Simulation summary

BaCrSe3 in P21/c by a learned potential, which relaxed it where DFT didn't => volume, as a learned potential alone relaxes it 26.97 Å³ per atom, formation energy, as a learned potential alone relaxes it -1.300 eV per atom, energy above rivals, as a learned potential alone relaxes it 28 meV per atom
EuTeS3 in R3c by r²SCAN+rVV10 => volume 28 Å³ per atom
Li3MnF7 in R3m by r²SCAN+U => density 2.53 g/cm³, energy above competing phases 80 meV/atom
NaCrTcO4 (sodium chromium technetium oxide) in Cm by r²SCAN+U => energy of formation -2.0 eV per atom
LuHf2N2 (lutetium hafnium nitride) in R-3m by DFT (PBEsol) => volume 14 Å³ per atom
NaMn3N4 (sodium manganese nitride) in Pm-3m by DFT (r2SCAN) => net moment 0.3 μB per atom
KClO4 in I-42m by DFT (PBE) => volume 18 Å³ per atom [measured: KClO4 (Pnma): volume 14.80 Å³/atom (120 K, diffraction)]
PbSnMo2S6 (lead tin molybdenum sulfide) in Pc by r²SCAN+rVV10 => energy of formation -0.8 eV per atom
KLa2Pt3As3 (potassium lanthanum platinum arsenide) in P-6m2 by DFT (r2SCAN) => volume 24 Å³ per atom
SrCsBr2Cl in Cmcm by an optimally tuned hybrid (PBE-based, with a spin-orbit correction) => theoretical excess of the least direct gap over the band gap, by the optimally tuned hybrid 0.00 eV
Sc3GaGe (scandium gallium germanide) in Cmmm by DFT (r2SCAN) => density 4.54 g/cm³, energy above competing phases 75 meV/atom, cohesive energy 4.48 eV/atom, states at Fermi level 0.77 per eV per atom
GaNaSeS in Cc by hybrid DFT (HSE06) => theoretical band gap 3.3 eV
SrNi4PtSi3 (strontium nickel platinum silicide) in Cmcm by DFT (r2SCAN) => energy of formation -0.7 eV per atom
LiTiTe2 (lithium titanium telluride) in R3m by r²SCAN+rVV10 (remark: the magnetic order is undecided) => net moment 0.2 μB per atom
Rh2GdGeSi in I4mm by DFT (PBEsol) => energy to lift an f electron into the empty bands, in the Hubbard-I limit 7.8 eV
LiC2 (lithium carbide) in P6/mmm by DFT (PBE) => energy of formation 0.2 eV per atom